Calculated properties

According to r²SCAN, ScTi$_{3}$N$_{5}$ [Cm] has a calculated direct band gap of 1.05 eV.

According to HSE06, chalcopyrite-type CuFeSe$_{2}$ has a calculated direct band gap of 1.52 eV and a calculated band-gap energy (incl. SOC) of 1.39 eV.

At the r2SCANh level, KGaTe$_{2}$ [Fdd2] shows a calculated direct band gap of 2.45 eV, a calculated band-gap energy (incl. SOC) of 2.29 eV, a mass density of 4.14 g/cm³ and a decomposition energy (negative if stable) of 35 meV atom⁻¹.

At the r2SCAN+rVV10 level, BiGeSe$_{4}$ [P2$_{1}$2$_{1}$2] shows a calculated direct band gap of 1.34 eV.

According to r²SCAN, Sr$_{3}$AuPO$_{2}$ [Cmme] has a calculated direct band gap of 1.58 eV.

According to HSE06, Pd$_{3}$Si$_{2}$S$_{6}$ [R-3m] has a calculated direct band gap of 2.40 eV.

According to HSE06+D3, C$_{4}$H$_{2}$O$_{2}$N$_{4}$Se$_{9}$ [C2] has a calculated direct band gap of 2.79 eV, a mass density of 3.50 g/cm³ and a decomposition energy (negative if stable) of 480 meV atom⁻¹.

According to r²SCAN, Ba3IrO6 [P63/mmc] has a calculated direct band gap of 0.90 eV.

According to HSE06, CaV$_{6}$Re$_{4}$O$_{24}$ [R-3] has a calculated direct band gap of 1.93 eV, a mass density of 4.54 g/cm³ and a decomposition energy (negative if stable) of 64 meV atom⁻¹.

At the r²SCAN level, SrSc$_{2}$SiO$_{6}$ [P2$_{1}$2$_{1}$2$_{1}$] shows a calculated direct band gap of 5.06 eV.

According to HSE06, BaBi$_{3}$Te$_{3}$IF$_{4}$ [P3m1] has a calculated direct band gap of 1.92 eV and a calculated band-gap energy (incl. SOC) of 1.01 eV.

At the r²SCAN level, CaAgCuCl$_{4}$ [P2$_{1}$/c] shows a calculated direct band gap of 2.40 eV.

According to r2SCAN+U, TiV$_{3}$O$_{8}$ [P1] has a calculated direct band gap of 0.87 eV.

At the r²SCAN level, Mg$_{2}$RuIn$_{2}$ [Pn-3m] shows a calculated direct band gap of 0.58 eV.

According to r2SCAN+U, VMoF$_{7}$ [Imma] has a calculated direct band gap of 1.36 eV.

According to HSE06, SrAl$_{2}$Sb$_{2}$O$_{7}$ [R32] has a calculated direct band gap of 4.71 eV.

According to HSE06, Ag$_{2}$W$_{2}$O$_{7}$ [Cmc2$_{1}$] has a calculated direct band gap of 2.89 eV, a calculated band-gap energy (incl. SOC) of 2.82 eV, a mass density of 7.76 g/cm³ and a decomposition energy (negative if stable) of 49 meV atom⁻¹.

According to HSE06, Cu$_{2}$Mn$_{3}$Te$_{4}$ [I-42m] has a calculated direct band gap of 1.92 eV and a calculated band-gap energy (incl. SOC) of 1.79 eV.

At the r²SCAN level, OsNbO$_{4}$ [P2$_{1}$/c] shows a calculated direct band gap of 0.46 eV.

At the r2SCAN+U level, Ti2GeO5 [Pca21] shows a calculated direct band gap of 1.94 eV.

Measurements on CuCo2O4 (spinel, Fd-3m) find an optical gap of 1.38 eV (powder, direct transition, 32 nm crystallites, diffuse reflectance). At the HSE06 level, CuCo$_{2}$O$_{4}$ [I4$_{1}$/amd] shows a calculated direct band gap of 2.77 eV, a mass density of 6.36 g/cm³ and a decomposition energy (negative if stable) of 20 meV atom⁻¹.

Experimentally, WS2 (P63/mmc) has a smallest direct gap of 1.97 eV (spectroscopic ellipsometry). According to HSE06, 2H-WS$_{2}$ has a calculated direct band gap of 2.24 eV.

At the r2SCAN+U level, La$_{7}$Mo$_{7}$O$_{30}$ [R-3] shows a calculated direct band gap of 1.12 eV.

At the HSE06 level, K6MgSi8 [I-42m] shows a calculated direct band gap of 0.70 eV.

According to r²SCAN, Ba$_{3}$MgTe$_{4}$ [Pnma] has a calculated direct band gap of 1.99 eV.

According to HSE06, NaLi$_{2}$B$_{3}$C$_{3}$ [Pnma] has a calculated direct band gap of 1.98 eV.

At the r2SCAN+rVV10 level, ZnRuF7 [C2221] shows a calculated direct band gap of 1.91 eV.

According to r²SCAN, Y$_{2}$PtO$_{5}$ [C2/m] has a calculated direct band gap of 1.92 eV.

At the HSE06 level, Hg$_{2}$CdO$_{2}$ [R-3m] shows a calculated direct band gap of 1.52 eV and a calculated band-gap energy (incl. SOC) of 1.36 eV.

According to HSE06, CaSiF6 [R-3] has a calculated direct band gap of 10.20 eV.

According to HSE06, MnAl$_{2}$Te$_{4}$ [P-3m1] has a calculated direct band gap of 1.04 eV.

According to HSE06, CHF3 [R3m] has a calculated direct band gap of 11.52 eV.